{"compound": "Ag5Cu", "space_group": "P-3m1, trigonal", "method": "LDA (VWN)", "near-Fermi-level density of states (DOS, window half-width ≈ 0.2 eV) [states/eV per atom]": 0.276}
{"compound": "Cu2HgGeS2Te2", "space_group": "Fmm2", "method": "r²SCAN-L", "near-Fermi-level density of states (DOS, window half-width ≈ 0.2 eV) [states/eV per atom]": 0.102}
{"compound": "TeOS", "space_group": "P21/m, monoclinic", "method": "AFQMC", "atomisation energy per atom [eV/atom]": 3.159}
{"compound": "zinc-blende BP", "space_group": "F-43m", "system": "+4.5% shear strain between [110] and [001]", "method": "r²SCANh", "calculated smallest direct gap [eV]": 3.610, "strain energy Es [meV atom⁻¹]": 14.89, "shear stress τ [GPa]": 9.151, "experiment": "BP (F-43m): smallest direct gap 4.25 eV (film, photo- and electroreflectance)"}
{"compound": "Co2NiSi3P6", "space_group": "C2, monoclinic", "system": "under biaxial strain of -1.2% in the (010) plane", "method": "hybrid DFT (HSE06)", "remark": "doubtful", "calculated bandgap energy [eV]": 0.27}
{"compound": "MgGa2SiN4", "space_group": "I-42m, tetragonal", "system": "under biaxial strain of +1.5% in the (001) plane", "method": "DFT (r2SCAN)", "lattice strain Δd/d0 of the (001) planes [%]": -1.974}
{"compound": "MgZn5O6", "space_group": "P-3m1, trigonal", "system": "+0.5% [0001] uniaxial strain", "method": "DFT (r2SCAN)", "remark": "without LO-TO splitting", "highest-frequency Γ mode without LO–TO splitting [cm^-1]": 617}
{"compound": "Sr2TaNO3", "space_group": "Cmcm, orthorhombic", "method": "r²SCAN+rVV10", "V/N [Å³/atom]": 14.6}
{"compound": "Sc3Ni6Zn2In", "space_group": "Immm, orthorhombic", "method": "DFT (PBEsol)", "B0 [GPa]": 138}
{"compound": "K2Na2SnO4", "space_group": "C2/m, monoclinic", "method": "DFT (PBEsol)", "remark": "without LO-TO splitting", "highest-frequency Γ mode without LO–TO splitting [cm^-1]": 502}
{"compound": "AgIr2Cu", "space_group": "P4/mmm", "method": "DFT (r2SCAN)", "phonon contribution to the basal-plane electrical resistivity at room temperature [μΩ cm]": 19.65, "ρph(300 K) along c [μΩ cm]": 45.70, "EPC constant λ": 0.862, "average distance an electron travels between collisions at room temperature [nm]": 2.700}
{"compound": "ordered Ga0.25Al0.75Sb", "space_group": "R3m, rhombohedral", "method": "hybrid DFT (HSE06)", "calculated smallest direct gap [eV]": 1.287}
{"compound": "CuGaSTe", "space_group": "I212121, orthorhombic", "method": "DFT (LDA)", "directionally averaged hole effective mass (harmonic mean) [mₑ]": 0.168}
{"compound": "Nb3W5", "space_group": "Cmmm, orthorhombic", "method": "HISS", "near-Fermi-level density of states (DOS, window half-width ≈ 0.2 eV) [states/eV per atom]": 0.443}
{"compound": "NiAuIn2", "space_group": "R3m", "method": "DFT (PBEsol)", "V/N [Å³/atom]": 18.7}
{"compound": "MnGa2O4", "space_group": "P-3m1, trigonal", "method": "vdW-DF2", "remark": "not the ground state", "net magnetization [μB/atom]": 0.68}